Computed values

formula	space group	system	theory	remark	volume per atom [A^3/atom]	experiment
MgBe2N2	P-3m1, trigonal	-	PBEsol	-	8	volume = 7.70 Å³/atom (diffraction)
CaMnS2	R3m, rhombohedral	-	SevenNet-0 (machine-learned potential)	not the ground state	27	-
In2GaAsSb2	P3m1	-	rSCAN	-	31	-
HfWCoSi2	I-4m2, tetragonal	ε_biax = -1.5% in the (001) plane	PET-OMat-S (machine-learned potential)	-	15	-
CuAu-I ordered InGaAs2	-	ε_biax = +1.6% in the (001) plane	LDA	-	25	-
HfNbN2	P-6m2, hexagonal	under 15 GPa pressure	PBEsol	-	10	-
cubic La2O3	Ia-3, cubic	ε_biax = +1.6% in the (111) plane	PET-MAD-S 1.6 (machine-learned potential)	-	18	unstrained La2O3 (Ia-3): volume = 18.62 Å³/atom (diffraction)
L12 VRh3	-	uniaxial strain ∥ [001]: +1.6%	LDA	-	13	unstrained VRh3 (Pm-3m): volume = 13.66 Å³/atom (diffraction)
Ni3Sn2Bi2	Cm	-	MACE-MPA-0 (machine-learned potential)	-	20	-
Mn4CoGeC2	Fmm2, orthorhombic	-	PBE	-	10	-
Fe	I4/mmm, tetragonal	ε_biax = -1% in the (001) plane	MACE-MPA-0 (machine-learned potential)	-	10	unstrained Fe (Im-3m): volume = 11.73 Å³/atom (diffraction)
HfN	P6_3/mmc, hexagonal	uniaxial strain ∥ [0001]: +1.6%	r2SCAN	-	12	unstrained HfN (Fm-3m): volume = 11.53 Å³/atom (diffraction)
NaTlSb2S4	C2/m	-	PBEsol	-	24	-
GaAlO3	R3c, rhombohedral	ε_biax = +0.75% in the (10-10) plane	PBEsol	-	9	-
Ni4AlGe	Pmc2_1, orthorhombic	-	PBE	-	12	-
Mg2Zn3O5	Imm2, orthorhombic	ε_biax = -1% in the (001) plane	r2SCAN	-	12	-
hcp Ru	-	ε_biax = -1.6% in the (10-10) plane	PBE	-	13	unstrained Ru (P63/mmc): volume = 13.55 Å³/atom (diffraction)
KNaO	F-43m, cubic	under 5 GPa pressure	PBE+D3(BJ)	-	16	-
V3WO8	P2/m, monoclinic	-	SevenNet-l3i5 (machine-learned potential)	doubtful: it relaxed to a cell whose proportions differ from the given one's by over 8%	11	-
stannite-type Cu2CdSnTe4	-	ε_biax = -1.2% in the (001) plane	PET-OMAD-S (machine-learned potential)	-	29	-
BaMgSTe	R3m, rhombohedral	-	PBE	-	30	-
InAl3O6	Cm	-	SevenNet-l3i5 (machine-learned potential)	-	11	-
karelianite (V2O3)	-	-	PET-OMat-S (machine-learned potential)	-	11	volume = 9.91 Å³/atom (diffraction)
NaMgHBr2	Pmmm, orthorhombic	-	PBEsol	-	21	-
ReTe2	P6_3/mmc, hexagonal	-	LDA	-	24	-
Th2CeO6	Immm, orthorhombic	uniaxial strain ∥ [001]: -0.8%	MACE-MPA-0 (machine-learned potential)	-	14	-
BiSb3Se3Te3	R3m, rhombohedral	uniaxial strain ∥ [100]: -0.8%	PBE+D3	-	31	-
Ca2RuNbO6	I4/m, tetragonal	-	PBE	-	12	-
Ba8P4OH2	I4/mmm	-	PBEsol	-	29	-
CdZnAsI	R3m	-2% biaxial strain in the (0001) plane	PBEsol	-	30	-
Pt4AgZnIn2	P4/mmm, tetragonal	-	LDA	-	16	-
Sr3CrN3	P6_3/m, hexagonal	-	PET-OMat-S (machine-learned potential)	-	20	-